Calculated properties

1. VZrCN [#160]: DFT (PBEsol) D(E) averaged from about 0.2 eV below to about 0.2 eV above E_F 0.437 states/eV per atom, avg. Fermi velocity v_F 4.112 10⁵ m/s
2. Sc4As2Se3 [#12], +3% [010] uniaxial strain: MACE-MPA-0+D3(BJ) (machine-learned potential) atomic volume 22.0 Å³/atom
3. Mo4Ir2PtAg [#25]: SevenNet-0 (machine-learned potential) frequency of the lowest Γ-point optical mode (negative values denote imaginary frequencies) 43.12 cm⁻¹
4. C14 TaCo2 [#194], ε_biax = +3.6% in the (10-10) plane: DFT (PBEsol) D(E) averaged from about 0.4 eV below to about 0.4 eV above E_F 1.520 states/eV per atom, elastic strain energy 43.44 meV per atom, avg. in-plane stress (+ = tension) 15.13 GPa
5. LaAg3O4 [#223]: LDA (VWN) D(E) averaged from about 0.4 eV below to about 0.4 eV above E_F 0.342 states/eV per atom
6. Ti5Co2 [#15], under 10 GPa pressure: DFT (PBEsol) atomic volume 13.8 Å³/atom
7. Ir2Ni4In2C [#123]: MACE-MPA-0 (machine-learned potential) (remark: without LO-TO splitting) highest phonon wavenumber at q = 0 (without LO–TO splitting) 600 cm⁻¹
8. Ta3PdIr2 [#123]: DFT (PBEsol) atomic volume 15.7 Å³/atom
9. lutecium [#194], +1.5% strain along the [11-20] axis, no transverse cell relaxation: SevenNet-l3i5 (machine-learned potential) elastic strain energy 1.242 meV per atom, uniaxial stress (tension positive) 0.884 GPa
10. CdMgSeTe [R3m]: PBEsol+D3(BJ) formation energy -0.67 eV per atom
11. SiNH6F [#160]: rev-vdW-DF2 threshold energy for strong absorption (10 per micrometer) 6.443 eV, optical reflectance for 589 nm light 5.372 %, real part of the complex refractive index at 589 nm 1.603, 589 nm extinction coefficient 0.000, real part of the complex refractive index at 193 nm 2.082, 193 nm extinction coefficient 0.145
12. RbCuMnTe2 [I-4m2], +2.4% uniaxial strain along [001], other dimensions held: mBJ net magnetization 1.00 μB/atom
13. Ge2ZnO2Cl2 [#12]: RPA@r²SCAN formation energy -1.23 eV per atom
14. Ca3V2O8 [C2/m]: DD-r²SCANH calculated E_g 6.15 eV; vs expt.: Ca3V2O8 (R3c): optical gap = 3.5 eV (fundamental absorption boundary, optical absorption)
15. SiS2 [Pa-3]: r²SCAN+D4 formation energy -0.30 eV per atom; vs expt.: SiS2 (Ibam): formation enthalpy = -250 kJ/mol (298 K, thermochemical tables)
16. Na2Al2As3 [#14], ε_biax = +2.4% in the (010) plane: r2SCAN meta-GGA elastic strain energy 6.210 meV per atom, avg. in-plane stress (+ = tension) 1.724 GPa
17. ZnIrBr6 [#143]: DFT-LDA (remark: doubtful: it includes the strain energy of another functional's geometry) energy per atom referenced to the R-3 atomic arrangement 17.48 meV per atom
18. TiCu5 [F-43m], +0.5% uniaxial strain along [110]: PET-OMAD-S (machine-learned potential) atomic volume 12.3 Å³/atom
19. Y4Cu2ZnGa [#166]: DFT-LDA calculated E_g 0.00 eV
20. UIr3B2 [#191], +1.5% [0001] uniaxial strain: HSE06 hybrid DFT D(E) averaged from about 0.2 eV below to about 0.2 eV above E_F 0.211 states/eV per atom, spin polarization near E_F 1.45 %, maximum site-projected spin moment 2.031 μB, elastic strain energy 3.346 meV per atom, uniaxial stress (tension positive) 5.253 GPa
21. FeRh2In [#123]: DFT (PBEsol) atomic volume 14.6 Å³/atom
22. Pt3PdCo4 [#99], FM state: HSEsol net magnetization 1.22 μB/atom
23. Ba4Mg4AlGa3 [#107]: PET-OMat-S (machine-learned potential) formation energy -0.27 eV per atom
24. Mo3PtB4 [Pmmm]: r2SCAN meta-GGA ρ 10.48 g cm⁻³, average distance from each atom to its closest neighbor 2.069 Å, length of lattice vector a 3.070 Å, cell length b 3.191 Å, c 8.511 Å, mean first-shell distance at the Mo site 2.353 Å
25. Sn2Hg2SeTe3 [#166]: BEEF-vdW (remark: doubtful: it includes the strain energy of another functional's geometry) formation energy -0.10 eV per atom
26. potassium hexafluorophosphate [#148], strained +5.4% in shear between [0001] and [11-20]: AM05 calculated E_g 7.58 eV
27. ordered VS0.5Se1.5 [#25]: HSE06 hybrid DFT (remark: doubtful: it includes the strain energy of another functional's geometry) formation energy -0.89 eV per atom
28. Hf3ZrSi2Te2 [#156]: MACE-MPA-0 (machine-learned potential) Hill-averaged shear modulus G_H 71.55 GPa, Young's modulus E in the Hill approximation 171.6 GPa, C11 159.8 GPa, C12 45.14 GPa, C13 66.63 GPa, C33 186.8 GPa
29. Nb6Re7 [#166]: PET-OMat-S (machine-learned potential) bulk modulus K 252 GPa
30. BeCu2I4 [#121]: DFT-LDA formation energy -0.61 eV per atom
31. Mn2Au3 [#139]: DFT (PBEsol) net magnetization 1.60 μB/atom
32. silver bismuth ditelluride [#166], initialized in the R-3m phase: HSE06 hybrid DFT (remark: doubtful: it includes the strain energy of another functional's geometry) formation energy -0.18 eV per atom